First-principles data

Q: What does WC give for Hf2NiCu [Amm2, no. 38] ((010)-plane biaxial strain: -0.8%)?
A: The volume is 16 Å³ per atom.

Task: estimate the SevenNet-l3i5 (machine-learned potential) result for Ag2Cu2PF [P4mm] (at 15 GPa).
Answer: volume 13 Å³ per atom

Q: What does PBE give for Mg2PCl [P3m1, no. 156]?
A: The volume is 22 Å³ per atom.

Q: What does PBE give for ErTbNi2Al8 [Cmmm]?
A: The volume is 17 Å³ per atom.

Q: What does PET-MAD-S 1.6 (machine-learned potential) give for SbTaC2 [P3m1]?
A: The volume is 17 Å³ per atom.

Q: What does MACE-MPA-0 (machine-learned potential) give for Se [C2/m, no. 12] (1 GPa) (remark: doubtful: it relaxed to a cell whose proportions differ from the given one's by over 8%)?
A: The volume is 23 Å³ per atom.
Experimentally, Se (P21/c) at ambient pressure has a volume of 29.81 Å³/atom (299 K, diffraction).

Task: estimate the PET-OMat-S (machine-learned potential) result for Ti2AgCu [P4mm].
Answer: volume 16 Å³ per atom

Q: What does PET-OMat-S (machine-learned potential) give for NiMgZn2 [P4/mmm, no. 123]?
A: The volume is 15 Å³ per atom.